DFT results

* trigonal ScGe$_2$SbTe$_5$ [P3m1], -3% isotropic strain within the (0001) plane: LDA (VWN) calculated band-gap energy 0.18 eV
* ordered Zr$_{0.5}$Ti$_{0.5}$BiBr, freestanding sheet: PBE work function Φ 4.39 eV
* L11 CuNi, under biaxial strain of +2% in the (0001) plane, other dimensions fixed: WC calculated band-gap energy 0.00 eV
* AlB4N5 [R3m], +2% biaxial strain in the (10-10) plane, other dimensions held: PBEsol (remark: doubtful) electron band mass 0.51 mₑ
* cubic Cd$_2$RuLi [Fm$\bar{3}$m], constrained to the LiRuIn$_2$ lattice: PET-OMat-S (machine-learned potential) B$_0$ 81 GPa
* BiSbSTe2 [R3m]: GW (G0W0 from PBE) calculated lowest direct bandgap 0.260 eV
* InGaP2 [P3m1]: rSCAN calculated lowest direct bandgap 0.865 eV; vs measured: Ga0.5In0.5P (alloy, F-43m): band gap = 1.9 eV (298 K, direct, random alloy (disordered Ga/In))
* orthorhombic Ti$_2$WHfO$_8$ [Cmmm]: rSCAN (remark: doubtful: it includes the strain energy of another functional's geometry) enthalpy of formation -3.12 eV atom⁻¹
* PbPS3, sheet, +2% biaxial strain in its plane: HSE06 valence band maximum below the vacuum level 6.69 eV
* orthorhombic VHfO$_4$ [Cmmm]: PBEsol enthalpy of formation -2.95 eV atom⁻¹
* rhombohedral silver chromium disulfide [R3m], ferromagnetic (10$\bar{1}$1) planes stacked antiferromagnetically: PBEsol magnetic moment per atom 0.00 μB/atom
* trigonal PbSiCl$_6$ [P312], shear strain of +2.25% between the [11$\bar{2}$0] and [0001] directions: HSE06@PBE calculated band-gap energy 4.50 eV
* orthorhombic Zn$_7$SSe$_6$ [Imm2]: PBEsol calculated lowest direct bandgap 1.282 eV
* NbHfS$_4$, freestanding sheet, under an in-plane biaxial strain of -1%: PBE calculated band-gap energy 0.00 eV
* B1-MoN [Fm-3m]: MS2 calculated band-gap energy 0.00 eV; vs measured: band gap = 0 eV (B1, a metal, no gap)
* NbSSe, sheet: rSCAN (remark: doubtful) work function Φ 5.82 eV
* tetragonal ordered Ba$_{0.5}$Ca$_{0.5}$MnO$_3$ [P4/mmm], +0.5% isotropic strain within the (001) plane: PBE (remark: not the ground state) largest on-site spin moment 2.441 μB, E(ε) − E(0) 0.558 meV/atom, mean biaxial stress (tension positive) 1.466 GPa
* orthorhombic SiZrO$_4$ [Cmmm]: PBEsol (remark: without LO-TO splitting) highest phonon wavenumber at q = 0 (without LO–TO splitting) 837 cm^-1; vs measured: SiZrO4 (zircon, tetragonal, I41/amd): highest zone-centre phonon = 1008 cm⁻¹ (Raman spectroscopy)
* cubic thorium oxide, +2% isotropic strain within the (001) plane: r2SCAN+D3(BJ)-ATM calculated band-gap energy 4.78 eV; vs measured: unstrained ThO2 (Fm-3m): band gap = 5.75 eV
* tetragonal tungsten silicide, +2% [001] uniaxial strain: PBEsol calculated band-gap energy 0.00 eV; vs measured: WSi2 (hexagonal, P6222): band gap = 0.4 eV (film, resistivity vs temperature)
* BiSb$_3$Se$_3$Te$_3$, freestanding sheet: PBEsol (remark: doubtful) valence band maximum below the vacuum level 5.54 eV
* hexagonal cadmium monoantimonide [P6$_3$mc]: PBEsol (remark: doubtful: it includes the strain energy of another functional's geometry) enthalpy of formation 0.22 eV atom⁻¹; vs measured: CdSb (Pbca): formation enthalpy = -14.4 kJ/mol (298 K)
* NbWS2Se2 [P-6m2], +2% biaxial strain in the (0001) plane, other dimensions held: RPBE calculated band-gap energy 0.00 eV
* Cu2InGaO4 [C2/m], at 5 GPa: r2SCAN maximum first-shell bond length around indium 2.155 Å, volume change -3.136 %
* trigonal BiAu [P3m1]: LDA (remark: doubtful: it includes the strain energy of another functional's geometry) enthalpy of formation 0.15 eV atom⁻¹
* cubic GaAgK$_2$H$_6$ [Fm$\bar{3}$m], at p = 3 GPa: rSCAN calculated band-gap energy 0.00 eV
* monoclinic NiCoSb$_6$ [C2/m], +2% isotropic strain within the (001) plane: r2SCAN (remark: doubtful) near-Fermi-level density of states (DOS, window half-width ≈ 0.4 eV) 0.402 states/eV per atom
* cubic nickel disilicide [Fm$\bar{3}$m], -2% [111] uniaxial strain: PBE (remark: without LO-TO splitting) highest phonon wavenumber at q = 0 (without LO–TO splitting) 331 cm^-1
* tetragonal Cu$_2$Al$_3$Co [P4mm], at p = 1.5 GPa: PET-OMat-S (machine-learned potential) volume per atom 13.3 Å3/atom
* monoclinic ordered Sn$_{0.5}$Ge$_{0.5}$S$_{0.5}$Se$_{1.5}$ [Pm], +2.4% isotropic strain within the (001) plane: PET-MAD-S 1.6+D3(BJ) (machine-learned potential) volume per atom 24.2 Å3/atom
* AlNO4 [P3221]: SevenNet-l3i5 (machine-learned potential) volume per atom 10.7 Å3/atom
* rhombohedral AlMg [R$\bar{3}$m]: PET-OMat-S (machine-learned potential) volume per atom 19.4 Å3/atom